DFT results

Calculations on tetragonal SrC2 (uniaxial strain ε = -1.5% along [110]) with PET-OMAD-S (machine-learned potential) yield a volume of 18 Å3/atom. Experiment gives unstrained SrC2 (I4/mmm) a volume of 19.09 Å³/atom (diffraction).

With MACE-MPA-0 (machine-learned potential), we obtain for rhombohedral Li4Rh2ZnPb (space group R3m, rhombohedral) a lowest q = 0 optical phonon frequency ν_opt (minus sign if imaginary) of 57.07 cm-1.

With DFT-LDA, we obtain for rhombohedral GaVSi2 (space group R3m, rhombohedral) a volume of 14 Å3/atom.

Calculations on orthorhombic TiVN2 (space group Pmm2, orthorhombic) with SevenNet-l3i5 (machine-learned potential) yield an E_form of -1.3 eV per atom.

Calculations on Pb3Ge2Se5 (space group R-3m) (at 0.5 GPa) with DFT (PBEsol) yield a length of lattice vector a of 4.131 Å, a c lattice constant of 51.24 Å, a mass density of 7.644 g/cm³, a mean nearest-neighbour (NN) spacing of 2.894 Å, a shortest Se–neighbor distance in the first coordination shell of 2.814 Å and a d_max from Se to its first coordination shell of 3.022 Å.

With DFT (PBE), we obtain for monoclinic GaAl3B2As6 (space group Cm, monoclinic) (-1% equibiaxial strain in (001)) a CBM effective mass of 0.22 m₀.

Calculations on rock-salt ZnO (space group Fm-3m) (+2% biaxial strain in the (111) plane) with DFT (PBE) (remark: without LO-TO splitting) yield a highest-frequency Γ mode without LO–TO splitting of 188 cm-1. Experiment gives ZnO (P63mc) a highest zone-centre phonon of 552 cm⁻¹ (the silent B1 mode, at 10 K, by inelastic neutron scattering, on a single crystal).

Calculations on LiH (space group Fm-3m) (+5.4% shear strain between [110] and [001]) with DFT (PBE) (remark: without LO-TO splitting) yield a highest-frequency Γ mode without LO–TO splitting of 591 cm-1. In the lab, unstrained LiH (Fm-3m) shows a highest zone-centre phonon of 592.4 cm⁻¹.

Calculations on LaYO3 (space group P3m1) (at 10 GPa) with DFT (PBEsol) (remark: without LO-TO splitting) yield a highest-frequency Γ mode without LO–TO splitting of 521 cm-1.

With WC, we obtain for tetragonal SrPd2As2 (space group I4/mmm, tetragonal) (under 8 GPa pressure) a D(E) averaged from about 0.2 eV below to about 0.2 eV above EF of 0.344 states/eV per atom.

Calculations on wurtzite AlN (space group P63mc) (+2.25% shear strain between [0001] and [1-100]) with r2SCAN meta-GGA yield a calculated Eg of 4.6 eV. Measurements on unstrained AlN (hexagonal, P63mc) find a band gap of 5.9 eV (293 K).

With DFT (PBEsol), we obtain for rhombohedral MnVO3 (space group R-3, rhombohedral) (using the MnNiO3 cell parameters) a D(E) averaged from about 0.2 eV below to about 0.2 eV above EF of 0.502 states/eV per atom, an electron spin polarization in an energy window around EF of -6.41 % and a maximum local spin moment of 3.604 Bohr magnetons.

Calculations on tetragonal In2AlSb3 (space group I-4m2, tetragonal) (-0.5% equibiaxial strain in (001)) with WC (remark: doubtful: the gap is so narrow that the bands may be crossed or inverted) yield a calculated minimum direct band gap of 0.085 eV.

Calculations on rock-salt LiBr (space group Fm-3m) with DFT (PBE) yield an orientationally averaged electronic relative permittivity εr,∞ of 3.419, an isotropically averaged refractive index n(λ → ∞) of 1.849 and a refractive index difference ne − no of 0.000. As measured, it has an electronic permittivity of 3.16 (square of refractive index) and a refractive index of 1.784 (cubic, at 589 nm).

Calculations on orthorhombic SnSi3O8 (space group Imm2, orthorhombic) with PBE+D3 yield a harmonic mean of the directional hole effective masses of 1.426 m₀.

With DFT (PBEsol), we obtain for WMoO6 (space group P21) (-2% biaxial strain in the (001) plane) (remark: doubtful) a harmonic mean of the directional hole effective masses of 1.733 m₀.

With rev-vdW-DF2, we obtain for trigonal W3MoSe5Te3 (space group P3m1, trigonal) (under +3% shear between [11-20] and [0001]) a mean nearest-neighbour (NN) spacing of 2.609 Å, a shortest W–neighbor distance in the first coordination shell of 2.561 Å and a d_max from W to its first coordination shell of 2.718 Å.

With DFT-LDA, we obtain for Au2PdIn (space group P4/mmm) (-3% biaxial strain in the (001) plane) a volume of 17 Å3/atom.

With r2SCAN meta-GGA, we obtain for rhombohedral Cd3Ni3B4O12 (space group R3, rhombohedral) a maximum local spin moment of 1.700 Bohr magnetons.

Calculations on trigonal Ga2AlBAs4 (space group P3m1, trigonal) (uniaxial strain ε = -1.5% along [1-100]) with r2SCAN+D3(BJ) yield a volume of 20 Å3/atom.

With DFT (PBE), we obtain for hexagonal Na2AgSn (space group P63/mmc, hexagonal) a volume of 27 Å3/atom.

With PET-OMAD-S (machine-learned potential), we obtain for orthorhombic B3N2P (space group Imm2, orthorhombic) a G_VRH of 213.9 GPa, a Young's modulus E in the Hill approximation of 505.6 GPa, a polycrystalline Poisson's ratio ν (Hill average) of 0.182, an estimated Vickers hardness (empirical correlation) of 32.31 GPa, a polycrystalline longitudinal sound velocity of 12.87 km/s and a S-wave velocity of the polycrystalline material of 8.029 km/s.

Calculations on tetragonal Fe2CoPd (space group P4/mmm, tetragonal) with DFT (PBEsol) yield a length of lattice vector a of 2.693 Å, a c lattice constant of 6.671 Å, a mass density of 9.506 g/cm³ and a mean nearest-neighbour (NN) spacing of 2.478 Å.

Calculations on layered hexagonal ScN with DFT (PBE) yield an incompressibility of 161 GPa. Measurements on ScN (Fm-3m) find a bulk modulus of 221 GPa (powder, synchrotron XRD in a diamond anvil cell to 53.9 GPa).